Task: estimate the SevenNet-l3i5 (machine-learned potential) result for orthorhombic platinum nickel sulfide PtNiS2 in Pmmm, orthorhombic (+1.5% (001) biaxial strain).
Answer: volume 18 Å³/atom

Task: estimate the MACE-MPA-0+D3(BJ) (machine-learned potential) result for cubic aluminum gallium nitride Al3GaN4 in Pm-3m, cubic (+2.25% (001) biaxial strain).
Answer: volume 9 Å³/atom

Task: estimate the PBE result for BaZnAsF in P4/nmm.
Answer: volume 22 Å³/atom

Experimentally, GdScO3 (Pnma) has a volume of 12.47 Å³/atom (diffraction).
Task: estimate the rigid-ion Morse (force field) result for orthorhombic gadolinium scandate.
Answer: volume 13 Å³/atom

Task: estimate the optB88-vdW result for orthorhombic tungsten titanium oxide WTiO4 in Cmmm, orthorhombic (P = 4 GPa).
Answer: volume 11 Å³/atom

In experiments on Bi (R-3m), the volume is 34.99 Å³/atom (4 K, diffraction).
Task: estimate the r²SCAN result for hexagonal bismuth in P6_3/mmc, hexagonal.
Answer: volume 31 Å³/atom

Q: What does PET-OMat-S (machine-learned potential) give for orthorhombic MoO6Te in Pmm2, orthorhombic?
A: The volume is 14 Å³/atom.

Task: estimate the LDA result for NiPb3P4 in I-42m (-2% biaxial strain in the (100) plane).
Answer: volume 23 Å³/atom

Task: estimate the MACE-MPA-0 (machine-learned potential) result for PtNiSi2 in Pmc21 (+2% uniaxial strain along [010]).
Answer: volume 14 Å³/atom

When CoPt (P4/mmm) is measured, the volume is 13.34 Å³/atom (diffraction).
Q: What does EAM (force field) give for orthorhombic intermetallic CoPt in Pmma, orthorhombic?
A: The volume is 13 Å³/atom.

Task: estimate the PBEsol result for orthorhombic C3Hf2N2NbZr2 in Imm2, orthorhombic (-4.5% (100) biaxial strain).
Answer: volume 11 Å³/atom

Q: What does PBE+D3(BJ) give for rhombohedral BrHg2P in R3m, rhombohedral?
A: The volume is 30 Å³/atom.